Simulation summary

tetragonal Al₂GaN₃ (space group No. 139)
functional: PBEsol
remark: without LO-TO splitting
highest zone-center phonon: 714 cm⁻¹

RuMo3N4 (space group P-6m2)
functional: r2SCAN
remark: without LO-TO splitting
highest zone-center phonon: 603 cm⁻¹

rutile germania (space group No. 136), under 8 GPa
functional: PBEsol
remark: without LO-TO splitting
highest zone-center phonon: 859 cm⁻¹
expt.: GeO2 (rutile-type, P42/mnm) at ambient pressure: highest zone-centre phonon = 873 cm⁻¹ (300 K, micro-Raman spectroscopy)

trigonal Al₃P₂As (space group No. 156)
functional: PBEsol
remark: without LO-TO splitting
highest zone-center phonon: 434 cm⁻¹

trigonal AuPd₂In (space group No. 156)
functional: PET-OMat-S (machine-learned potential)
remark: without LO-TO splitting
highest zone-center phonon: 195 cm⁻¹

B1 zirconium nitride, under 2.5 GPa
functional: PBEsol
remark: without LO-TO splitting
highest zone-center phonon: 511 cm⁻¹

α-tin (space group No. 227)
functional: PET-OMAD-S (machine-learned potential)
remark: without LO-TO splitting
highest zone-center phonon: 184 cm⁻¹
expt.: Sn (alpha (diamond cubic), Fd-3m): highest zone-centre phonon = 196.7 cm⁻¹ (film, 300 K, Raman mapping)

tetragonal TiTaW₂ (space group No. 99)
functional: EAM (force field)
remark: without LO-TO splitting
highest zone-center phonon: 260 cm⁻¹

tetragonal Ta₃Ru₂Ti (space group No. 123)
functional: PBEsol
remark: without LO-TO splitting
highest zone-center phonon: 281 cm⁻¹

B2 PdCu (space group Pm-3m), +1% uniaxial strain along [110]
functional: PBEsol
remark: without LO-TO splitting
highest zone-center phonon: 226 cm⁻¹

α-titanium (space group No. 194)
functional: GFN1-xTB (tight binding)
remark: without LO-TO splitting
highest zone-center phonon: 303 cm⁻¹

rhombohedral Ga₃AlSb₄ (space group No. 160)
functional: PET-OMAD-S (machine-learned potential)
remark: without LO-TO splitting
highest zone-center phonon: 317 cm⁻¹

trigonal SrMg₂N₂ (space group No. 164)
functional: PBEsol
remark: without LO-TO splitting
highest zone-center phonon: 486 cm⁻¹

clausthalite (lead selenide), -3% uniaxial deformation along [001]
functional: PBEsol
remark: without LO-TO splitting
highest zone-center phonon: 89 cm⁻¹
expt.: unstrained PbSe (Fm-3m): zone-centre TO phonon = 44 cm⁻¹ (300 K)

NaPb3 (space group Pm-3m)
functional: PBEsol
remark: without LO-TO splitting
highest zone-center phonon: 145 cm⁻¹

wurtzite BP (space group P63mc), +1% biaxial strain in the (0001) plane
functional: PET-OMAD-S (machine-learned potential)
remark: without LO-TO splitting
highest zone-center phonon: 769 cm⁻¹
expt.: unstrained BP (zinc blende, F-43m): highest zone-centre phonon = 794 cm⁻¹ (300 K, Raman scattering)